compound & space group & method & bulk modulus K [GPa] & observed \\
\hline
AuCu$_3$Sn$_4$ & P2/m, #10 & SevenNet-0 (machine-learned potential) & 81 & - \\
PbCdSTe & Pmmn & PET-OMAD-S (machine-learned potential) & 54 & - \\
NaYS2 & R-3m & GGA-PBE & 46 & - \\
B4P2AsSb & Pmm2 & DFT-LDA & 146 & - \\
Ti2Mo2Ge3Si5 & Amm2 & MACE-MPA-0 (machine-learned potential) & 157 & - \\
Cu$_3$NiRu & I4mm, #107 & PET-OMat-S (machine-learned potential) & 180 & - \\
rock-salt SbY & - & SevenNet-l3i5 (machine-learned potential) & 61 & bulk modulus = 58 GPa (synchrotron powder X-ray diffraction under pressure) \\
As$_2$In$_4$PSb & Amm2, #38 & PET-OMat-S+D3(BJ) (machine-learned potential) & 51 & - \\
HfTe$_2$ & P6$_3$mc, #186 & optB88-vdW & 26 & - \\
Sn$_2$W & P6$_2$22, #180 & PET-OMAD-S (machine-learned potential) & 146 & - \\
Al$_2$Mo$_3$V$_3$ & Pmm2, #25 & PET-OMat-S (machine-learned potential) & 180 & - \\
Mo$_2$NbW & P2/m, #10 & PET-OMat-S (machine-learned potential) & 243 & - \\